CrPb4 in Im-3m, No. 229; MACE-MPA-0 (machine-learned potential) (remark: not the ground state); G_VRH: 11.16 GPa; aggregate Young's modulus Y (VRH): 29.91 GPa; elastic tensor component C11: 67.95 GPa; elastic tensor component C12: 12.67 GPa; elastic tensor component C44: 5.43 GPa; ν_VRH: 0.340
AlTaO4 in P2/c, on the lattice of AlVO4; r2SCAN; lowest zone-center optical phonon frequency (negative if imaginary): 127.8 cm-1; direction-averaged optical dielectric constant: 4.239; long-wavelength index of refraction (isotropic average): 2.059
La2AgCu3 in Pmm2, No. 25; PBEsol; K0: 73 GPa
Sc2Au2C in R-3m, No. 166; vdW-DF2; density of states within about 0.2 eV of the Fermi energy: 0.234 states/eV per atom
Ca4ZnCdAs4 in Cm; r2SCAN+D3(BJ) (remark: doubtful: it includes the strain energy of another functional's geometry); formation energy: -1.15 eV/atom
ZrIr2In in I4/mmm, No. 139; HSE06; density of states within about 0.2 eV of the Fermi energy: 0.193 states/eV per atom; mean magnitude of the group velocity on the Fermi surface: 9.992 10⁵ m/s
beta-MoSi2 in P6222, +2.4% biaxial strain in the (10-10) plane; B1WC; computed minimum direct energy gap: 1.288 eV
AgSbO2 in Pnma; DD-r2SCANH; computed minimum direct energy gap: 2.507 eV
Ge2SiC in Pmm2, No. 25, (001) biaxial strain, ε∥ = +3%, ε⊥ = 0; optPBE-vdW; computed electronic band gap: 0.00 eV
KBaSb in P63/mmc, No. 194; LDA; average volume per atom: 36.0 Å^3/atom
Ti3Mo2WGe2Si in Amm2, No. 38; r2SCAN-L; average volume per atom: 15.5 Å^3/atom
scheelite-type zirconium germanate, under biaxial strain of +1.6% in the (100) plane; rigid-ion Morse (force field); average volume per atom: 10.8 Å^3/atom [expt.: unstrained ZrGeO4 (I41/a): volume 10.41 Å³/atom (diffraction)]
TiMo3Si2C6 in P3m1, +1.5% uniaxial strain along [0001]; MACE-MPA-0 (machine-learned potential); average volume per atom: 12.1 Å^3/atom
FeIn2 in Fmmm; vdW-DF-cx (remark: not the ground state); magnetic moment: 0.00 μ_B/atom
AgSn2 in Fm-3m, No. 225, under biaxial strain of -0.8% in the (111) plane; MS-B86bl; computed electronic band gap: 0.00 eV
LiAgGa2Se4 in I-42m, No. 121; DD-PBE0+SOC; computed minimum direct energy gap: 1.619 eV [expt.: Li0.5Ag0.5GaSe2 (alloy, I-42d): band gap 2.2 eV]
BaVN2 in P4/nmm, No. 129; MS1; formation energy: -0.93 eV/atom
RbCdClBr2 in P21/m, No. 11, (001) biaxial strain, ε∥ = +1.5%, ε⊥ = 0; LDA; E_strained − E_unstrained: 2.159 meV per atom; average in-plane stress (tensile positive): 0.731 GPa
Ba3Y in Fm-3m, No. 225; r2SCAN; formation energy: 0.21 eV/atom
AgInTe2 in P-4m2; mBEEF; formation energy: -0.38 eV/atom [expt.: AgInTe2 (I-42d): formation enthalpy -123 kJ/mol]
Li4Se3S in P3m1, +5.4% shear strain between [0001] and [11-20]; LDA (remark: without LO-TO splitting); top zone-centre optical mode: 364 cm-1
BaCaPtAl in R3m; AM05; computed electronic band gap: 0.00 eV
CsTaOBrCl3 in P1; r2SCAN (remark: doubtful); electron effective mass m*: 2.75 m₀
YScAg2 in Fm-3m, No. 225; HSE06; density of states within about 0.2 eV of the Fermi energy: 0.539 states/eV per atom; mean magnitude of the group velocity on the Fermi surface: 6.048 10⁵ m/s; G_VRH: 24.68 GPa; aggregate Young's modulus Y (VRH): 66.63 GPa; elastic tensor component C11: 99.47 GPa; elastic tensor component C12: 61.15 GPa